Calculated properties

PbHfO3 (Ima2) | DD-r2SCANH with spin-orbit coupling | calculated E_gap 4.16 eV; vs observed: PbHfO3 (perovskite, Pbam): band gap = 3.4 eV (optical measurement)
LiCaAg (Pnma) | PBEsol | formation energy from the elements -0.22 eV/atom
cubic cesium europium trichloride | r2SCAN+rVV10 | magnetic moment 1.40 μB/atom
LiGaH4 (I41/a) | HSE06 | calculated Eg^dir 4.89 eV
ScCoP (Pnma) | r2SCAN | formation energy from the elements -1.15 eV/atom
SrGeSeS (P2₁/c) | r2SCAN+rVV10 | formation energy from the elements -1.35 eV/atom
Cd2PbAs2 (P-3m1) | r2SCAN with spin-orbit coupling | E_inv (r2SCAN, negative for inverted bands) 0.03 eV
LaNiSb (P6₃/mmc), compare: mixture | RPBE | V0 (RPBE) 24.63 Å³/atom | RPBE formation energy -0.871 eV/atom
delta-BIBO | HSE06 | calculated Eg^dir 5.47 eV | calculated band gap with SOC 4.36 eV | calculated density 6.36 g cm⁻³ | energy relative to competing phases 10 meV atom⁻¹; vs observed: BiB3O6 (C2): band gap = 4.55 eV (single crystal); BiB3O6 (C2): density = 4.896 g/cm³
Hf3Cl10 (P-1) | r2SCAN+rVV10 (remark: without LO-TO splitting) | top zone-centre optical mode 359 1/cm
Cs4Zr3Se14 (C2/c) | r2SCAN+rVV10 | calculated density 4.63 g cm⁻³ | energy relative to competing phases 14 meV atom⁻¹ | energy of cohesion 4.02 eV/atom
Cs₂NaAlBr₆ (Fm-3m) | r2SCAN+U | calculated E_gap 3.28 eV
Pt₂PbBi (P-6m2) | r2SCAN | calculated density 14.74 g cm⁻³ | energy relative to competing phases -2 meV atom⁻¹ | energy of cohesion 4.41 eV/atom | DOS at the Fermi level 0.42 per eV per atom
gamma-MoC (P-6m2) | time-dependent LDA | main peak position of the TDDFT energy-loss function 27.5 eV
KAsBr₆ (R-3) | r2SCAN, of the electrons alone, at long wavelengths | birefringence δ 0.704 | refr. index 3.068
CaCdSi₂P₄ (I-4) | r2SCAN | magnetic moment 0.00 μB/atom
Y₂ZnN₂S (R-3m) | PBEsol | calculated density 4.74 g cm⁻³
InGaTeO₆ (P312) | HSE06 | formation energy from the elements -1.45 eV/atom
Ti₂Mo₃Si₃ (Fmm2) | r2SCAN+rVV10 | magnetic moment 0.00 μB/atom
Si₆ICl₂ (C2/m) | r2SCAN+rVV10 with independent particles and HSE06's gap, at long wavelengths | long-wavelength birefringence in the independent-particle approximation 0.057 | independent-particle refractive index in the long-wavelength limit 2.64
LiAl(CN₂)₂ (Pbcn) | r2SCAN+D4, harmonic | min ω_opt(Γ) (r2SCAN, < 0 if imaginary) 78 1/cm | highest Γ-point phonon frequency without LO-TO splitting (r2SCAN) 2322 1/cm | lowest r2SCAN phonon frequency at zone-boundary points q = G/2 (negative if imaginary) 50 1/cm | r2SCAN most negative phonon frequency (0 if no imaginary modes) 0 1/cm | highest frequency in the r²SCAN phonon dispersion 2322 1/cm | first moment of the normalized r2SCAN phonon density of states 625 1/cm
Tl2PbW2O8 (R-3m) | r2SCAN+rVV10 | min. optical phonon freq. (Γ point) -56 1/cm | highest phonon frequency at Γ with the non-analytical term correction 962 1/cm
TlBaI₃ (Pnma) | r2SCAN+rVV10 | calculated Eg^dir 3.19 eV
ZrMnAs (P-62m) | r2SCAN | formation energy from the elements -0.86 eV/atom
Ba2HfTiN4 (P4mm) | r2SCAN | conduction-band effective mass 0.36 m_0
La₂PdPtP₂ (P-6m2) | r2SCAN | formation energy from the elements -1.50 eV/atom
layered hexagonal MgMoN₂ | r2SCAN | bulk modulus K 267 GPa
mercury(I) tungstate (C2/c) | r2SCAN+rVV10 | calculated density 9.62 g cm⁻³ | energy relative to competing phases 10 meV atom⁻¹ | energy of cohesion 4.55 eV/atom
sodium tin tribromide (Cm) | HSE06 | calculated E_gap 3.07 eV
SmScO3 (Pnma) | HSE06 (remark: 4f levels left out) | calculated E_gap 6.23 eV; vs observed: SmScO3 (Pnma): band gap = 5.55 eV (film, ellipsometry)
Na4Mg5Se5Cl4 (I4/mmm) | a symmetry test for piezoelectricity | largest ratio of the squared effective piezoelectric coefficient e31,f to the absolute permittivity 0.0 GPa | hydrostatic piezoelectric coefficient dh 0.0 pC/N | largest shear piezoelectric strain constant 0.0 pC/N | k²_max (thickness-shear mode) 0.0 %
CeCd(PO4)2 (I-4m2) | HSE06 | calculated E_gap 3.14 eV